DFT results

| Compound | Symmetry | Case | measured | Functional | Result |
|---|---|---|---|---|---|
| ZrAlNi6 | P4/mmm | on the lattice of ZrCoNi6 | - | GGA-PBEsol | DOS near EF (about ±0.2 eV) 0.784 states/eV per atom; Voigt–Reuss–Hill shear modulus 90.13 GPa; E_Hill 236.9 GPa; elastic stiffness constant C11 353.7 GPa; elastic stiffness constant C12 105.9 GPa; elastic stiffness constant C13 176.2 GPa |
| CdZr₃S | Cmcm | - | - | DFT-LDA | DOS near EF (about ±0.2 eV) 0.926 states/eV per atom |
| Co₃Ni₂ | P4/mmm | - | - | r²SCAN | DOS near EF (about ±0.2 eV) 0.753 states/eV per atom; spin polarization near the Fermi level -62.17 %; Voigt–Reuss–Hill shear modulus 91.88 GPa; E_Hill 241.6 GPa; elastic stiffness constant C11 440.3 GPa; elastic stiffness constant C12 57.43 GPa |
| NbCr₃CN₃ | P3m1 | - | - | OFR2 | DOS near EF (about ±0.2 eV) 0.421 states/eV per atom |
| Rh6PtCu | C2/m | on the lattice of Rh6NiCu | - | DFT-LDA | DOS near EF (about ±0.2 eV) 1.197 states/eV per atom |
| CoPd | R-3m | at 6 GPa | Co0.5Pd0.5 (alloy, Fm-3m) at ambient pressure: ordered moment 1.97 μB (for Co, magnetic diffuse neutron scattering) | PBEsol+SOC | DOS near EF (about ±0.2 eV) 1.042 states/eV per atom; largest atomic spin magnetic moment 1.856 μB; largest magnitude of the atomic orbital moment μL 0.096 μB |
| Ti₃FePdNi₃ | P4mm | - | - | GGA-PBEsol | DOS near EF (about ±0.2 eV) 1.169 states/eV per atom; spin polarization near the Fermi level -12.96 %; largest atomic spin magnetic moment 2.788 μB |
| Ni5In2Bi | I4/mmm | - | - | GGA-PBEsol | DOS near EF (about ±0.2 eV) 0.687 states/eV per atom; Voigt–Reuss–Hill shear modulus 39.49 GPa; E_Hill 108.4 GPa; elastic stiffness constant C11 159.1 GPa; elastic stiffness constant C12 134.5 GPa; elastic stiffness constant C13 129.6 GPa |
| Sc₅Bi₄S | I4/mmm | - | - | GGA-PBEsol | DOS near EF (about ±0.2 eV) 0.318 states/eV per atom; Voigt–Reuss–Hill shear modulus 35.66 GPa; E_Hill 90.94 GPa; elastic stiffness constant C11 107.5 GPa; elastic stiffness constant C12 65.38 GPa; elastic stiffness constant C13 26.73 GPa |
| Ti2Ta5 | I4/mmm | - | - | GAM | DOS near EF (about ±0.2 eV) 1.714 states/eV per atom |
| δ-tungsten mononitride | - | +4.5% uniaxial strain along [0001], other dimensions held | - | r²SCAN | DOS near EF (about ±0.2 eV) 0.544 states/eV per atom; average Fermi velocity 6.937 10⁵ m/s; ΔE vs. the undeformed cell 40.59 meV/atom; uniaxial stress (+ tensile, − compressive) 28.33 GPa |
| ZrSnTe4 | Imm2 | - | - | rev-vdW-DF2 | DOS near EF (about ±0.2 eV) 0.348 states/eV per atom |
| Y₂Co₂CIn₂ | C2/m | at 10 GPa | - | GGA-PBEsol | DOS near EF (about ±0.2 eV) 0.665 states/eV per atom |
| Ba₂WAlO₆ | Fm-3m | - | - | GGA-PBEsol | DOS near EF (about ±0.2 eV) 0.466 states/eV per atom; Voigt–Reuss–Hill shear modulus 101.2 GPa; E_Hill 255.8 GPa; elastic stiffness constant C11 286.2 GPa; elastic stiffness constant C12 128.4 GPa; elastic stiffness constant C44 119.5 GPa |
| AgCu₂Al₄ | R-3m | at 4 GPa | - | GGA-PBEsol | DOS near EF (about ±0.2 eV) 0.281 states/eV per atom |
| ZrSnSSe₃ | Cm | +1.6% biaxial strain in the (100) plane, other dimensions held | - | v2-sregTM | DOS near EF (about ±0.2 eV) 0.177 states/eV per atom |